hexagonal lithium manganese borate; HSE06 hybrid DFT (remark: not the ground state); calculated widest gap near the Fermi level: 3.877 eV; calculated gap between filled and empty levels: 3.877 eV; largest spin moment on one atom: 4.347 μB
Ag2Cl6Hf, sheet; HISS; calculated widest gap near the Fermi level: 4.855 eV; calculated gap between filled and empty levels: 4.855 eV
CdO4Zn3 (space group Pmn21); DFT (PBEsol); calculated widest gap near the Fermi level: 0.299 eV; calculated gap between filled and empty levels: 0.299 eV; vs expt.: CdO4Zn3 (alloy, P63mc): band gap = 2.46 eV (film, near-band-edge luminescence)
BaCu2O2 (space group I41/amd); r2SCAN0; calculated widest gap near the Fermi level: 3.534 eV; calculated gap between filled and empty levels: 3.534 eV
tantalum(V) oxide (space group Cmmm), S_O (site 3 of 3), 1 in 30; TASK; calculated widest gap near the Fermi level: 2.561 eV; calculated gap between filled and empty levels: 2.561 eV; vs expt.: undoped Ta2O5 (Amm2): band gap = 4.0 eV (powder, diffuse reflectance)
β-bismuth tantalate, Fe_Ta (site 2 of 2), 25% Fe; HSE06 hybrid DFT; calculated widest gap near the Fermi level: 2.057 eV; calculated gap between filled and empty levels: 2.057 eV; net spin moment of the cell: 5 μB; largest spin moment on one atom: 4.139 μB; vs expt.: undoped BiTaO4 (P-1): band gap = 3.06 eV (powder, UV-vis diffuse reflectance)
zinc blende SiSn, Sb_Sn, 1 in 16; DFT (PBEsol); calculated widest gap near the Fermi level: 0.226 eV; calculated gap between filled and empty levels: 0.000 eV
AuO2Y (space group R-3m), Y_i⁰, 28-atom cell; r2SCAN+rVV10; calculated widest gap near the Fermi level: 0.485 eV; calculated gap between filled and empty levels: 0.000 eV
Hf2S3Se (space group P3m1), S_Se⁰, 24-atom cell; HSE12; calculated widest gap near the Fermi level: 1.800 eV; calculated gap between filled and empty levels: 1.800 eV
CaGeO5Zr (space group P-1), Ti_Zr (site 2 of 2), 1 in 4; HSE06 hybrid DFT; calculated widest gap near the Fermi level: 5.148 eV; calculated gap between filled and empty levels: 5.148 eV
As2BRb3 (space group C2/c); GW (G0W0 from PBEsol) (remark: doubtful: differences from other cells or methods may come from unequal k-meshes, smearings or other settings); calculated widest gap near the Fermi level: 2.354 eV; calculated gap between filled and empty levels: 2.354 eV
BrCl2Rb (space group P63/mmc); HSE06 hybrid DFT; calculated widest gap near the Fermi level: 3.755 eV; calculated gap between filled and empty levels: 3.755 eV
1T-platinum(IV) sulfide, Li_Pt, 1 in 9; r2SCAN+D3(BJ) (remark: doubtful); calculated widest gap near the Fermi level: 0.248 eV; vs expt.: undoped PtS2 (P-3m1): band gap = 0.7 eV (powder, quoted from Hulliger)
Zn2SeTe (space group P3m1); HSE06 hybrid DFT; calculated widest gap near the Fermi level: 1.462 eV; calculated gap between filled and empty levels: 1.462 eV; vs expt.: ZnSe0.5Te0.5 (alloy, F-43m): band gap = 2.12 eV
AlAsIn3P3 (space group R3m), Ge_As (next to 4 In), 1 in 6; HSE06 hybrid DFT; calculated widest gap near the Fermi level: 0.806 eV; calculated gap between filled and empty levels: 0.000 eV
CaGe2O5 (space group Pbam); DFT-LDA; calculated widest gap near the Fermi level: 3.102 eV; calculated gap between filled and empty levels: 3.102 eV